At the DFT-r2SCAN level, Na2BiOF5 in I4mm (remark: without LO-TO splitting) shows a highest phonon wavenumber at q = 0 (without LO–TO splitting) of 675 cm⁻¹.

According to DFT-r2SCAN, LiNbF6 in Fm-3m has an atomic volume of 14.8 A^3/atom.

At the DFT-HSE06 level, ordered GaP0.4Sb0.6 in Imm2 shows a calculated electronic band gap of 0.84 eV. Measurements on GaP0.4Sb0.6 (alloy, zinc blende, F-43m) find a band gap of 1.04 eV (film, 300 K, spectroscopic ellipsometry).

According to DFT-r2SCAN, LaScIn2N4 in C2/m has a density of 6.996 g cm⁻³, a mean nearest-neighbour (NN) spacing of 2.302 Å, a lattice constant a of 10.82 Å, a b-axis lattice constant of 3.369 Å, a cell length c of 6.176 Å and a β (conventional cell) of 98.34 degrees.

According to DFT-r2SCAN, NiGaP in F-43m has a bulk resistivity at room temperature of 23.9 μΩ cm.

At the DFT-HSE06 level, wurtzite GaAs shows a calculated electronic band gap of 1.41 eV. Experimentally, GaAs (phase not stated) has a band gap of 1.43 eV (low-temperature grown).

At the DFT-PBEsol level, BaAl2Ge2O8 in P-3 (remark: doubtful) shows a hole effective mass (harmonic mean over directions) of 6.273 mₑ.

According to AM05, ordered Mg0.5Hg0.5Te in I-42d (P = 3 GPa) has a calculated minimum direct band gap of 1.024 eV.